DFT results

formula; symmetry; system; method; remark; result; lab value
ordered ZnSe0.25S0.5Te0.25; I-4, No. 82; +2% biaxial strain in the (100) plane, other dimensions held; Stillinger-Weber (force field); -; "energy relative to the unstrained cell 10.08 meV/atom; mean in-plane stress, positive in tension 3.403 GPa"; -
intermetallic Mg3RhGa2; Immm, No. 71; +1% uniaxial strain along [100]; MACE-MPA-0 (machine-learned potential); doubtful: it relaxed to a cell whose proportions differ from the given one's by over 8%; lowest optical phonon at the zone centre (negative if imaginary) 68.69 cm⁻¹; -
ZrHf2CuN (zirconium hafnium copper nitride); P4/mmm, No. 123; -; PET-OMAD-S (machine-learned potential); -; volume 16.3 Å³/atom; -
intermetallic Pd4CuIn3; P4/mmm, No. 123; on the lattice of Pd4CuAl3; DFT-PBEsol; -; phonon-limited resistivity at 300 K 4.8 μΩ cm; -
scandium monoselenide; F-43m, No. 216; -; DFT-PBEsol; -; energy of formation -1.27 eV/atom; -
SnZrSi2O7; C2, No. 5; on the lattice of SnZrGe2O7; MACE-MPA-0 (machine-learned potential); without LO-TO splitting; top optical phonon 913 cm-1; -
Sn4HfS4Se6; P3m1; -; rVV10; -; bulk modulus 35 GPa; -
ZrNbC (zirconium niobium carbide); P-62m, No. 189; on the lattice of ZrWC; DFT-PBEsol; -; density of states within about 0.2 eV of the Fermi level 0.807 states/eV per atom; -
YAuNiGe2; I-4m2; on the lattice of YCuNiGe2; DFT-r2SCAN; -; "resistivity from phonons at 300 K (in the basal plane) 21.94 μΩ cm; resistivity from phonons at 300 K (along c) 10.60 μΩ cm; electron-phonon coupling constant λ 0.384; electrons' mean free path at 300 K 8.468 nm"; -
PbS; P21/m; at 1.5 GPa; SevenNet-0 (machine-learned potential); -; volume 29.6 Å³/atom; PbS (Fm-3m) at ambient pressure: volume = 26.06 Å³/atom (250 K, diffraction)
indium niobate; F-43m, No. 216; -; HSE06+BSE; -; "binding energy of the lowest direct exciton 1.733 eV; energy of the lowest bright exciton 4.399 eV; refractive index at 589 nm with excitons 1.706"; -
BaCdOS; P6_3mc, No. 186; -; DFT-r2SCAN; -; calculated band gap 2.40 eV; -
MgGa2HfO6; R3; +2.4% uniaxial strain along [11-20], other dimensions held; HSE06+BSE; -; refractive index at 589 nm with excitons 2.086; -
CuIn4AlSe8 (copper indium aluminum selenide); P-42m, No. 111; -; DFT-PBEsol; -; lowest optical phonon at the zone centre (negative if imaginary) 40.45 cm⁻¹; -
intermetallic TiNbGa2; P4/mmm, No. 123; -; DFT-r2SCAN; -; energy of formation -0.45 eV/atom; -
In2AlBN4; I-4, No. 82; -; PBEsol on HSE06 bands+SOC; -; "electron mobility at 300 K (mean over directions) 575.2 cm²/(V s); electron mobility at 300 K (in the basal plane) 626.4 cm²/(V s); electron mobility at 300 K (along c) 472.9 cm²/(V s); electron mobility at 300 K (along the stress) 626.4 cm²/(V s); electron mobility at 300 K (across the stress, on average) 549.7 cm²/(V s); hole mobility at 300 K (mean over directions) 41.10 cm²/(V s)"; -